K3ScMo3O12 (Pca21): theory against experiment

Volume. Calculations give 18.33 Å³/atom with r²SCAN. Measurements give 18.18 Å³/atom (diffraction).